Calculated properties

With PET-OMat-S (machine-learned potential), we obtain for RbAuBr4 in P21/c a heat of formation of -0.92 eV/atom. As measured, RbAuBr4 (P21/c) has a formation enthalpy of -497.5 kJ/mol (isoperibol solution calorimetry). With PBE, we obtain for BaSrHfSnO6 in F-43m (remark: doubtful: it includes the strain energy of another functional's geometry) a heat of formation of -2.79 eV/atom. With PBEsol, we obtain for a two-dimensional (2D) nanosheet of Ga2SeS a heat of formation of -0.60 eV/atom. With PBE+U, we obtain for CsHgVF6 in Imma a heat of formation of -2.74 eV/atom.